Q: What does PET-MAD-S 1.6 (machine-learned potential) give for C2SiV3 (P63/mmc, No. 194)?
A: The second-order elastic constant C44 is 154.5 GPa, the Hill-averaged Poisson ratio is 0.231, the longitudinal wave speed cL in a polycrystal is 8.602 km s⁻¹, the shear sound speed (polycrystalline) is 5.090 km s⁻¹ and the elastic-constant Debye temperature TD is 766.9 K.

Q: What does PET-OMat-S (machine-learned potential) give for the cobalt silver tin selenide CoAg2SnSe4 (I-4, No. 82) (remark: not the ground state)?
A: The second-order elastic constant C44 is 22.30 GPa, the Hill-averaged Poisson ratio is 0.363, the longitudinal wave speed cL in a polycrystal is 3.697 km s⁻¹, the shear sound speed (polycrystalline) is 1.716 km s⁻¹ and the elastic-constant Debye temperature TD is 193.1 K.

Q: What does SevenNet-0 (machine-learned potential) give for the scandium zirconium carbide Sc4ZrC4 (I4/m, No. 87)?
A: The second-order elastic constant C44 is 56.42 GPa, the Hill-averaged Poisson ratio is 0.287, the longitudinal wave speed cL in a polycrystal is 7.506 km s⁻¹, the shear sound speed (polycrystalline) is 4.100 km s⁻¹ and the elastic-constant Debye temperature TD is 557.8 K.

Q: What does PET-OMat-S (machine-learned potential) give for V2Pd (P4/nmm)?
A: The second-order elastic constant C44 is 48.01 GPa, the Hill-averaged Poisson ratio is 0.382, the longitudinal wave speed cL in a polycrystal is 5.332 km s⁻¹, the shear sound speed (polycrystalline) is 2.333 km s⁻¹ and the elastic-constant Debye temperature TD is 324.7 K.

Task: estimate the PET-OMAD-S (machine-learned potential) result for Hg3Mg3Se5Te (P3m1, No. 156).
Answer: second-order elastic constant C44 10.38 GPa, Hill-averaged Poisson ratio 0.379, longitudinal wave speed cL in a polycrystal 3.227 km s⁻¹, shear sound speed (polycrystalline) 1.425 km s⁻¹ and elastic-constant Debye temperature TD 156.9 K

Q: What does PET-OMat-S+D3(BJ) (machine-learned potential) give for ordered Cd0.25Hg0.25Zn0.5Te (P-42m, No. 111)?
A: The second-order elastic constant C44 is 24.11 GPa, the Hill-averaged Poisson ratio is 0.331, the longitudinal wave speed cL in a polycrystal is 3.227 km s⁻¹, the shear sound speed (polycrystalline) is 1.621 km s⁻¹ and the elastic-constant Debye temperature TD is 171.6 K.

Q: What does PET-OMAD-S (machine-learned potential) give for the gold indium aluminum telluride AuIn4AlTe8 (P-42m, No. 111)?
A: The second-order elastic constant C44 is 19.51 GPa, the Hill-averaged Poisson ratio is 0.276, the longitudinal wave speed cL in a polycrystal is 2.709 km s⁻¹, the shear sound speed (polycrystalline) is 1.506 km s⁻¹ and the elastic-constant Debye temperature TD is 155.3 K.

Q: What does PET-OMAD-S (machine-learned potential) give for the strontium silver selenide SrAg2Se2 (P-3m1, No. 164)?
A: The second-order elastic constant C44 is 9.99 GPa, the Hill-averaged Poisson ratio is 0.367, the longitudinal wave speed cL in a polycrystal is 3.380 km s⁻¹, the shear sound speed (polycrystalline) is 1.550 km s⁻¹ and the elastic-constant Debye temperature TD is 181.0 K.

Task: estimate the PET-OMAD-S (machine-learned potential) result for Ag3Ga intermetallic (P-6m2, No. 187).
Answer: second-order elastic constant C44 24.43 GPa, Hill-averaged Poisson ratio 0.399, longitudinal wave speed cL in a polycrystal 3.653 km s⁻¹, shear sound speed (polycrystalline) 1.496 km s⁻¹ and elastic-constant Debye temperature TD 197.9 K

Q: What does PET-MAD-S 1.6 (machine-learned potential) give for AgZn2AlS4 (I-42m)?
A: The second-order elastic constant C44 is 35.58 GPa, the Hill-averaged Poisson ratio is 0.337, the longitudinal wave speed cL in a polycrystal is 5.105 km s⁻¹, the shear sound speed (polycrystalline) is 2.534 km s⁻¹ and the elastic-constant Debye temperature TD is 309.8 K.

Task: estimate the SevenNet-l3i5 (machine-learned potential) result for ZrMo3CN3 (P3m1).
Answer: second-order elastic constant C44 94.55 GPa, Hill-averaged Poisson ratio 0.365, longitudinal wave speed cL in a polycrystal 7.723 km s⁻¹, shear sound speed (polycrystalline) 3.564 km s⁻¹ and elastic-constant Debye temperature TD 540.9 K

Task: estimate the PET-OMat-S (machine-learned potential) result for LiYSSe (R3m).
Answer: second-order elastic constant C44 15.54 GPa, Hill-averaged Poisson ratio 0.269, longitudinal wave speed cL in a polycrystal 4.358 km s⁻¹, shear sound speed (polycrystalline) 2.449 km s⁻¹ and elastic-constant Debye temperature TD 290.4 K

Task: estimate the SevenNet-l3i5 (machine-learned potential) result for CHf2N3Ti2 (P3m1, No. 156).
Answer: second-order elastic constant C44 89.96 GPa, Hill-averaged Poisson ratio 0.288, longitudinal wave speed cL in a polycrystal 6.455 km s⁻¹, shear sound speed (polycrystalline) 3.523 km s⁻¹ and elastic-constant Debye temperature TD 525.6 K

Q: What does PET-MAD-S 1.6 (machine-learned potential) give for F4HLi5 (R-3m, No. 166)?
A: The second-order elastic constant C44 is 45.92 GPa, the Hill-averaged Poisson ratio is 0.182, the longitudinal wave speed cL in a polycrystal is 7.517 km s⁻¹, the shear sound speed (polycrystalline) is 4.689 km s⁻¹ and the elastic-constant Debye temperature TD is 769.3 K.

Task: estimate the PET-MAD-S 1.6 (machine-learned potential) result for KSr2Ca3 intermetallic (P4/mmm, No. 123).
Answer: second-order elastic constant C44 9.55 GPa, Hill-averaged Poisson ratio 0.232, longitudinal wave speed cL in a polycrystal 3.321 km s⁻¹, shear sound speed (polycrystalline) 1.962 km s⁻¹ and elastic-constant Debye temperature TD 174.5 K

Task: estimate the PET-OMat-S (machine-learned potential) result for the scandium indium yttrium nitride Sc2InYN4 (R3m, No. 160).
Answer: second-order elastic constant C44 88.70 GPa, Hill-averaged Poisson ratio 0.248, longitudinal wave speed cL in a polycrystal 7.395 km s⁻¹, shear sound speed (polycrystalline) 4.282 km s⁻¹ and elastic-constant Debye temperature TD 606.9 K

Q: What does PET-OMAD-S (machine-learned potential) give for the cesium lithium telluride CsLiTe (P4/nmm, No. 129)?
A: The second-order elastic constant C44 is 4.30 GPa, the Hill-averaged Poisson ratio is 0.288, the longitudinal wave speed cL in a polycrystal is 2.461 km s⁻¹, the shear sound speed (polycrystalline) is 1.343 km s⁻¹ and the elastic-constant Debye temperature TD is 137.9 K.

Task: estimate the PET-OMAD-S (machine-learned potential) result for the tungsten titanium silicide WTiSi2 (P4mm, No. 99).
Answer: second-order elastic constant C44 91.05 GPa, Hill-averaged Poisson ratio 0.280, longitudinal wave speed cL in a polycrystal 6.034 km s⁻¹, shear sound speed (polycrystalline) 3.337 km s⁻¹ and elastic-constant Debye temperature TD 457.0 K

Q: What does PET-OMAD-S (machine-learned potential) give for Sn2GeSi (R3m)?
A: The second-order elastic constant C44 is 24.84 GPa, the Hill-averaged Poisson ratio is 0.280, the Vickers hardness (empirical model) is 4.204 GPa, the longitudinal wave speed cL in a polycrystal is 4.243 km s⁻¹, the shear sound speed (polycrystalline) is 2.344 km s⁻¹ and the elastic-constant Debye temperature TD is 257.0 K.

Q: What does PET-OMAD-S (machine-learned potential) give for WC-type NNb (P-6m2, No. 187)?
A: The second-order elastic constant C44 is 183.9 GPa, the Hill-averaged Poisson ratio is 0.239, the longitudinal wave speed cL in a polycrystal is 8.088 km s⁻¹, the shear sound speed (polycrystalline) is 4.739 km s⁻¹ and the elastic-constant Debye temperature TD is 710.6 K.
Experiment gives NNb (hexagonal epsilon-NNb, P63/mmc) a Poisson's ratio of 0.272 (ceramic, 300 K, ultrasonic interferometry), a longitudinal speed of sound of 8.77 km/s (ceramic, 300 K, ultrasonic interferometry) and a transverse speed of sound of 4.91 km/s (ceramic, 300 K, ultrasonic interferometry). Experiment gives NNb (phase not stated) a Debye temperature of 309 K.

Q: What does r2SCAN meta-GGA give for the calcium silver silicide Ca2AgSi (Fm-3m, No. 225)?
A: The second-order elastic constant C44 is 38.37 GPa, the Hill-averaged Poisson ratio is 0.294, the longitudinal wave speed cL in a polycrystal is 4.608 km s⁻¹, the shear sound speed (polycrystalline) is 2.490 km s⁻¹ and the elastic-constant Debye temperature TD is 287.8 K.

Task: estimate the SevenNet-l3i5 (machine-learned potential) result for CuHg2GaSe4 (I-4).
Answer: second-order elastic constant C44 23.01 GPa, Hill-averaged Poisson ratio 0.350, longitudinal wave speed cL in a polycrystal 3.292 km s⁻¹, shear sound speed (polycrystalline) 1.579 km s⁻¹ and elastic-constant Debye temperature TD 177.4 K

Q: What does PET-OMAD-S (machine-learned potential) give for AsIn4N2P (P-42m, No. 111)?
A: The second-order elastic constant C44 is 36.42 GPa, the Hill-averaged Poisson ratio is 0.311, the Vickers hardness (empirical model) is 5.486 GPa, the longitudinal wave speed cL in a polycrystal is 4.709 km s⁻¹, the shear sound speed (polycrystalline) is 2.466 km s⁻¹ and the elastic-constant Debye temperature TD is 299.5 K.

Q: What does SevenNet-l3i5 (machine-learned potential) give for the lanthanum zinc silicide La3Zn2Si (P4/mmm, No. 123)?
A: The second-order elastic constant C44 is 31.60 GPa, the Hill-averaged Poisson ratio is 0.344, the longitudinal wave speed cL in a polycrystal is 3.574 km s⁻¹, the shear sound speed (polycrystalline) is 1.742 km s⁻¹ and the elastic-constant Debye temperature TD is 196.0 K.